Crystal & Space group & Case & observed & Theory & Remark & Result \\
\hline
HfTa2C3 & P-3m1, no. 164 & -1% uniaxial strain along [1-100] & - & DFT-LDA & - & N(E) within ~0.2 eV of EF 0.278 states/eV per atom \\
TaSiC2 & P3m1, no. 156 & - & - & DFT (r2SCAN) & - & bulk modulus B 215 GPa \\
NbSiC2 & P3m1 & P3m1 order with 25% unlike pairs & - & DFT (PBE) & - & N(E) within ~0.4 eV of EF 0.283 states/eV per atom \\
In8O8STe3 & P4/mmm, no. 123 & - & - & DFT (PBEsol) & without LO-TO splitting & maximum zone-center phonon frequency (no LO-TO splitting) 579 1/cm \\
NbAsI & P-6m2, no. 187 & - & - & DFT (PBE) & doubtful & N(E) within ~0.2 eV of EF 0.468 states/eV per atom \\
Ca3LaGe8 & P-4m2, no. 115 & +0.5% biaxial strain in the (100) plane & - & DFT (r2SCAN) & - & volume per atom 23.7 Å³ per atom \\
MgZnSi2O6 & R3 & - & - & DFT-LDA & - & total (electronic + ionic) dielectric constant 10.6 \\
CuGaSn2O6 & Pmm2 & - & - & DFT (r2SCAN) & doubtful: it includes the strain energy of another functional's geometry & formation energy per atom -1.37 eV atom⁻¹ \\
zirconium monosilicide & Cmmm, no. 65 & - & ZrSi (Cmcm): volume 17.49 Å³/atom (diffraction) & DFT (PBEsol) & - & volume per atom 17.5 Å³ per atom \\
ordered Ga0.25Al0.75N & Pm, no. 6 & - & Ga0.25Al0.75N (alloy, wurtzite, P63mc): band gap 5.25 eV (film, 300 K, deep-UV photoluminescence) & HSE06@PBE & - & calculated E_gap 4.90 eV \\
InSnTe2 & P4/mmm, no. 123 & - & - & DFT (r2SCAN) & without LO-TO splitting & maximum zone-center phonon frequency (no LO-TO splitting) 97 1/cm \\
LiLaBi2 & P4/nmm & +1.5% uniaxial strain along [110] & - & DFT (PBE) & doubtful & N(E) within ~0.2 eV of EF 0.331 states/eV per atom \\
tin(II) oxide & Pmn2_1, no. 31 & -1% uniaxial strain along [001] & - & PBE+D3(BJ) & doubtful & unit-cell parameter c 3.873 Å \\
Pb4SSe3 & Imm2 & - & - & mBJ & - & directional harmonic mean hole mass ⟨1/mh*⟩⁻¹ 0.280 m_0 \\
Pd2Cd & P6_3/mmc, no. 194 & - & - & PET-MAD-S 1.6 (machine-learned potential) & without LO-TO splitting & maximum zone-center phonon frequency (no LO-TO splitting) 308 1/cm \\
Ni3Cu3Sn2 & R-3m & - & - & DFT (r2SCAN) & - & N(E) within ~0.2 eV of EF 0.435 states/eV per atom \\